{"formula": "CsCl-type ScRu", "xc": "PET-OMat-S (machine-learned potential)", "bulk modulus K [GPa]": 137}
{"formula": "Ti₄HfCN₄", "sg": "R3m, rhombohedral", "xc": "PET-MAD-S 1.6 (machine-learned potential)", "bulk modulus K [GPa]": 248}
{"formula": "In₂GaSb₃", "sg": "I4̄m2, tetragonal", "xc": "GGA-PBE", "bulk modulus K [GPa]": 39}
{"formula": "Pd", "sg": "Fm-3m", "xc": "LAK", "bulk modulus K [GPa]": 130, "expt.": "bulk modulus = 181 GPa (fcc, 298 K)"}
{"formula": "ordered GaP₀.₅As₀.₅", "sg": "Pmn2₁, orthorhombic", "case": "at the lattice parameters of In₂PAs", "xc": "PET-OMat-S+D3(BJ) (machine-learned potential)", "bulk modulus K [GPa]": 19}
{"formula": "PbSi₂N₄", "sg": "Cc, monoclinic", "xc": "GFN1-xTB (tight binding)", "bulk modulus K [GPa]": 145}
{"formula": "Mg₂CdZnO₄", "sg": "C2/m, monoclinic", "xc": "MACE-MPA-0 (machine-learned potential)", "bulk modulus K [GPa]": 146}
{"formula": "AlN (aluminum nitride)", "sg": "F4̄3m, cubic", "xc": "r²SCAN", "bulk modulus K [GPa]": 211, "expt.": "AlN (wurtzite, P63mc): bulk modulus = 208 GPa (powder, high-pressure XRD)"}
{"formula": "Mg₂CdSn₂S₅", "sg": "I4/mmm, tetragonal", "xc": "PET-OMat-S (machine-learned potential)", "bulk modulus K [GPa]": 54}
{"formula": "NbTiSi₂", "sg": "Pmmm, orthorhombic", "xc": "GGA-PBE", "bulk modulus K [GPa]": 147}
{"formula": "FeNi₃GaAl₃", "sg": "P4mm, tetragonal", "xc": "PET-OMat-S (machine-learned potential)", "bulk modulus K [GPa]": 160}
{"formula": "AlP", "sg": "Pa-3", "xc": "GGA-PBEsol", "bulk modulus K [GPa]": 86, "expt.": "AlP (F-43m): bulk modulus = 95 GPa"}
{"formula": "ScCu₂AlO₄", "sg": "P3̄m1, trigonal", "xc": "SevenNet-l3i5+D3(BJ) (machine-learned potential)", "bulk modulus K [GPa]": 156}
{"formula": "GeW₂", "sg": "I4/mmm, tetragonal", "xc": "PET-OMAD-S (machine-learned potential)", "bulk modulus K [GPa]": 253}
{"formula": "W₂VGeSi₅", "sg": "Cm, monoclinic", "xc": "MACE-MPA-0 (machine-learned potential)", "bulk modulus K [GPa]": 237}
{"formula": "ScTaInC", "sg": "P3m1, trigonal", "case": "P3m1 ordered phase, 33% dissimilar pairs", "xc": "SevenNet-l3i5 (machine-learned potential)", "bulk modulus K [GPa]": 126}